Calculated properties

PW91 predicts that RhRu2 (Cmcm) has an electronic DOS in a window of about ±0.2 eV centered on the Fermi energy of 0.893 states/eV per atom. PET-OMAD-S (machine-learned potential) gives ordered Cd0.2Hg0.8Se (I-4m2) a formation enthalpy of -0.27 eV per atom. r2SCAN meta-GGA gives silver carbonate (P21/m) a cell volume per atom of 12.5 Å³ per atom. Experimentally, it has a volume of 12.57 Å³/atom (diffraction). rev-vdW-DF2 gives CdMg5S6 (Cmm2) (remark: doubtful: the gap is so narrow that the bands may be inverted) a CBM effective mass of 0.37 m0. PET-OMAD-S (machine-learned potential) gives RhCu (Cmmm) (at 12 GPa) a cell volume per atom of 12.1 Å³ per atom. DFT (PBE) predicts that CdZnTe2 (I-42d) has a cell volume per atom of 32.7 Å³ per atom. DFT (PBE) gives ordered In0.5GaAl0.5O3 (Cm) (+2% (010) biaxial strain) a CBM effective mass of 0.24 m0. HSE06 hybrid DFT predicts that a 2D form of PtS2Se2Zr (using the ZrSnS2Se2 cell parameters) has a calculated energy band gap of 1.47 eV.